Calculated properties

Na4CuAuSb2 in No. 12 by r²SCAN+rVV10 -> theoretical density 5.08 g/cm³, E_compound − E_competing phases 8 meV atom⁻¹, E_coh 2.70 eV/atom
Li2ZnGeS4 in No. 31 by HSE -> heat of formation -1.0 eV/atom
CsH3P2O6 in No. 2 by HSE -> computed band gap E_g 7.3 eV
Tl2CaSe2 in No. 166 by r²SCAN -> r2SCAN high-frequency relative permittivity 7.55
barium hafnium sulfide (BaHfS3) in No. 194 by r²SCAN -> theoretical density 5.36 g/cm³, E_coh 5.53 eV/atom
LiMg2Pt3Sb3 in No. 156 by r²SCAN -> total magnetic moment per atom 0.0 μB/atom
ordered Ba0.5Sr1.5Pt in No. 164 by r²SCAN -> volume 41 Å^3/atom
zinc-blende ZnS, temperature: 300 by Boltzmann equation in r²SCAN -> orientationally averaged κ_lat at 300 K from r2SCAN 35.9 W/mK, minimum over directions of the lattice thermal conductivity κ_l at 300 K from r2SCAN Boltzmann transport 35.90 W/mK, max/min LTC anisotropy at 300 K (DFT-r2SCAN + BTE) 1.00, mean relative spectral width of the phonon modes at 300 K from Boltzmann transport theory at the r²SCAN level 1.8 %, Wigner coherence term as a fraction of the total lattice thermal conductivity at 300 K (r2SCAN, Boltzmann transport) 1 % [observed: thermal conductivity = 0.27 W/(cm K) (cubic, 300 K)]
ilmenite-type TlSbO3 by r²SCAN+rVV10 -> total magnetic moment per atom 0.0 μB/atom
CaScO2 in No. 166, wavelength: 633, thickness: 10 by r²SCAN -> b* value 31, chroma C* 31, flat-surface solar absorptance 26 %, light transmittance τ_v of a layer of thickness 10 nm under daylight illumination 85 %, width of the energy window where the principal components of Re ε differ in sign 0.00 eV, difference in reflectivity between polarization directions at a wavelength of 633 nm 21 points
CsGeBr2Cl in Cmcm by r²SCAN+rVV10 with independent particles and HSE06's gap, at long wavelengths -> IPA birefringence Δn(0) in the static limit 0.076, long-wavelength refractive index (IPA) 2.11
quartz-type boron phosphate in No. 152 by r²SCAN -> volume 10 Å^3/atom [observed: volume = 9.48 Å³/atom (diffraction)]
PaBi in No. 166 by r²SCAN -> computed band gap E_g 0.0 eV
NaAu4In4 in I422 by r²SCAN -> total magnetic moment per atom 0.0 μB/atom
defect chalcopyrite HgGa2S4 in I-4 by r²SCAN -> r2SCAN high-frequency relative permittivity 6.07
Ba2Mn2SbPF2 in P4mm by r²SCAN -> energy separation to the next band at the valence band maximum 0.00 eV, minimum interband spacing to the next-higher band over near-edge electron states 0.00 eV, minimum splitting between the top two valence bands near the VBM 0.00 eV
V2IrBe3 in R-3m by r²SCAN -> heat of formation -0.4 eV/atom
CsHoZnTe3 in No. 63 by PBEsol, harmonic -> maximum phonon frequency (PBEsol) 193 cm-1, largest imaginary phonon frequency from PBEsol (shown as negative, 0 if none) 0 cm-1, minimum PBEsol ω_opt at Γ (< 0 if imaginary) 24 cm-1, phonon band centre of the Cs sublattice (DFT-PBEsol) 50 cm-1, DFT-PBEsol per-axis ⟨u²⟩^(1/2) of Cs at T = 298 K 0.174 Å, DFT-PBEsol per-axis ⟨u²⟩^(1/2) of Cs at T = 0 K 0.0531 Å
FePS in P21/c, temperature: 300 by r²SCAN -> cutoff MFP giving half of the total lattice thermal conductivity at 300 K by the BTE with the r2SCAN meta-GGA 70.1 nm
CsTlF2 in No. 99 by r²SCAN+rVV10 -> theoretical density 6.64 g/cm³, E_compound − E_competing phases 22 meV atom⁻¹, E_coh 3.61 eV/atom
spinel cadmium aluminate, temperature: 300, carriers: holes, doping: 19 by AMSET in r²SCAN with spin-orbit coupling -> Seebeck coefficient calculated with AMSET at 300 K and a hole concentration of 10¹⁹ cm⁻³ 502 uV/K
BaPtGe in No. 198 by r²SCAN, for the best-conducting or the mean polarisation -> lowest plasmon excitation energy (polarization-averaged or polarized along the best-conducting direction) 10.75 eV
Cr4AlGeC2 in P-6m2 by r²SCAN -> total magnetic moment per atom 0.0 μB/atom
CsPd6B2 in No. 162 by r²SCAN -> theoretical density 7.08 g/cm³, E_compound − E_competing phases 135 meV atom⁻¹, E_coh 4.29 eV/atom, electronic density of states at the Fermi level N(E_F) 0.30 per eV per atom